At the r²SCAN level, galena (PbS) (Fm-3m) (+3% biaxial strain in the (111) plane, other dimensions held) shows an E$_{strained}$ − E$_{unstrained}$ of 17.85 meV/atom and a direction-averaged in-plane stress σ$_{ip}$ (positive for tension) of 3.429 GPa.
At the PBEsol level, Ge2 Ta1 Ti1 (R$\bar{3}$m) shows an enthalpy of formation of -0.27 eV atom⁻¹.
At the LDA level, Os (P63/mmc) shows a mean atomic volume of 13.7 Å^3/atom. When it is measured, the volume is 13.99 Å³/atom (diffraction).
At the PBEsol level, C4 Ta3 Zr1 (Pmmm) shows an enthalpy of formation of -0.75 eV atom⁻¹.
According to PBEsol, Cd1 Te1 (pressure: 1.5 GPa) has a C$_{44}$ of 18.82 GPa, an isotropic Poisson ratio (VRH) of 0.374, a polycrystalline longitudinal elastic wave velocity v$_{l}$ of 3.315 km/s, a polycrystalline transverse sound velocity of 1.485 km/s and a θ$_{D}$^el of 155.3 K. When Cd1 Te1 (F-43m) at ambient pressure is measured, the Debye temperature is 158 K. When Cd1 Te1 (zincblende, F-43m) at ambient pressure is measured, the C44 is 19.94 GPa (298 K), the Poisson's ratio is 0.41, the longitudinal speed of sound is 3.4 km/s (300 K) and the transverse speed of sound is 1.7 km/s (300 K).
According to PBEsol, zinc-blende CdS has a C$_{44}$ of 26.56 GPa, an isotropic Poisson ratio (VRH) of 0.370, a polycrystalline longitudinal elastic wave velocity v$_{l}$ of 4.206 km/s, a polycrystalline transverse sound velocity of 1.911 km/s and a θ$_{D}$^el of 220.0 K. Experimentally, CdS (P63mc) has a Poisson's ratio of 0.364 (isotropic average of measured elastic constants), a longitudinal speed of sound of 4.5 km/s (single crystal, 300 K, piezoelectrically active mode) and a transverse speed of sound of 1.8 km/s (300 K). Experimentally, CdS (wurtzite, P63mc) has a Debye temperature of 215 K (calorimetric, low-temperature limit).
At the PBEsol level, Mg1 O2 Zn1 (R3m) (remark: doubtful) shows a m$_{h}$* (harmonic average over directions) of 0.700 m0.
According to LDA, zinc-blende AlP (F-43m) (+1.6% biaxial strain in the (110) plane) has a mean atomic volume of 20.5 Å^3/atom.
According to LDA, C15 ZrZn$_{2}$ ([001] axis strained uniaxially by -1%) has a DOS near E$_{F}$ (about ±0.2 eV) of 1.197 states/eV per atom, an E$_{strained}$ − E$_{unstrained}$ of 0.732 meV/atom and a σ (uniaxial, tension positive) of -1.644 GPa.
According to r²SCAN, YS (Fm-3m) (on the lattice of YSe) has a C$_{44}$ of 22.70 GPa, a Drude plasma energy ħω_p averaged over directions of 6.175 eV, a mean ρ$_{0}$ × λ over crystal directions of 11.08 10⁻¹⁶ Ω m², an isotropic Poisson ratio (VRH) of 0.253, a polycrystalline longitudinal elastic wave velocity v$_{l}$ of 4.863 km/s and a polycrystalline transverse sound velocity of 2.797 km/s. In the lab, unstrained YS (Fm-3m) shows a C44 of 30 GPa and a longitudinal speed of sound of 5.794 km/s (single crystal, isotropic average of ultrasonic single-crystal elastic constants). In the lab, unstrained YS (NaCl type, Fm-3m) shows a Poisson's ratio of 0.284 (polycrystal) and a transverse speed of sound of 3181 m/s, or 3.181 km/s (polycrystal).
According to PBEsol, alpha-BeSO$_{4}$ (+2% biaxial strain parallel to (001)) has a compression modulus of 30 GPa.
According to r²SCAN, Rh has a mean atomic volume of 13.8 Å^3/atom. Experiment gives Rh (Fm-3m) a volume of 13.75 Å³/atom (diffraction).
At the PBEsol level, Al2 Ta1 Ti1 (I4/mmm) shows a min. optical phonon freq. at Γ (imag. as negative) of 135.5 1/cm, a phonon-limited basal-plane resistivity at 300 K of 18.70 μΩ·cm, a phonon resistivity ρ$_{ph}$ parallel to c at T = 300 K of 18.91 μΩ·cm, an electron-phonon coupling parameter of 0.441 and an electron MFP at 300 K of 6.474 nm.
At the PBEsol level, Lu1 Pd3 (Pm$\bar{3}$m) shows a mean magnitude of the group velocity on the Fermi surface of 3.946 10⁵ m/s, a Drude plasma energy ħω_p averaged over directions of 4.871 eV and a mean ρ$_{0}$ × λ over crystal directions of 12.03 10⁻¹⁶ Ω m².
At the MACE-MPA-0 (machine-learned potential) level, In1 N2 Sc1 (R$\bar{3}$m) (-2.4% biaxial strain parallel to (10$\bar{1}$0)) shows an E$_{strained}$ − E$_{unstrained}$ of 15.10 meV/atom and a direction-averaged in-plane stress σ$_{ip}$ (positive for tension) of -8.785 GPa.
According to r²SCAN, B1 Nb2 (P$\bar{3}$m1) has a DOS near E$_{F}$ (about ±0.2 eV) of 0.642 states/eV per atom, a C$_{11}$ of 366.9 GPa, a C$_{12}$ of 117.2 GPa, a C$_{13}$ of 96.58 GPa, a C$_{33}$ of 342.4 GPa and a C$_{44}$ of 15.16 GPa.
According to PBEsol, BaMg2Bi2 (P-3m1) has a computed E$_{g}$ (direct) of 0.576 eV.
According to r²SCAN, Au1 Cu1 In1 Sn1 (P3m1) has a min. optical phonon freq. at Γ (imag. as negative) of 88.23 1/cm.
At the PBEsol level, zinc-blende ZnS (F$\bar{4}$3m) ([111] axis strained uniaxially by -1.6%) shows a min. optical phonon freq. at Γ (imag. as negative) of 284.6 1/cm, a mean κ$_{lat}$ (T = 300 K) of 44.35 W m⁻¹ K⁻¹, a κ$_{L}$ perpendicular to c at 300 K of 45.17 W m⁻¹ K⁻¹, a c-axis lattice thermal conductivity at 300 K of 42.70 W m⁻¹ K⁻¹ and an orientation-averaged phonon thermal conductivity at 300 K for isotopically pure material of 51.92 W m⁻¹ K⁻¹. As measured, unstrained ZnS (cubic, F-43m) has a thermal conductivity of 0.27 W/(cm K) (300 K). As measured, unstrained ZnS (sphalerite, F-43m) has a thermal conductivity of 26.6 W/(m K) (single crystal, 273 K). As measured, unstrained ZnS (zincblende, F-43m) has a thermal conductivity of 0.26 W/(cm K), or 26 W/(m K) (300 K).
According to r²SCAN, C1 Y2 (R$\bar{3}$m) (+3% biaxial strain parallel to (0001)) has a mean atomic volume of 24.3 Å^3/atom. Experimentally, unstrained C1 Y2 (R-3m) has a volume of 22.71 Å³/atom (diffraction).
According to TASK, antifluorite Na$_{2}$Se (pressure: 3 GPa) has a computed E$_{g}$ (direct) of 4.856 eV.
According to PET-OMat-S (machine-learned potential), C2 Hf1 Ta1 (P4/mmm) ((1,1) superlattice) has a mean atomic volume of 11.8 Å^3/atom.
At the EAM (force field) level, TaW3 (Pm-3m) shows a min. optical phonon freq. at Γ (imag. as negative) of 116.3 1/cm.
At the revTPSS level, Ga1 P1 (-0.8% biaxial strain parallel to (001)) shows a m$_{h}$* (harmonic average over directions) of 0.218 m0, an E$_{strained}$ − E$_{unstrained}$ of 1.208 meV/atom and a direction-averaged in-plane stress σ$_{ip}$ (positive for tension) of -1.117 GPa. As measured, unstrained Ga1 P1 (zincblende, F-43m) has a hole mass of 0.62 m_e.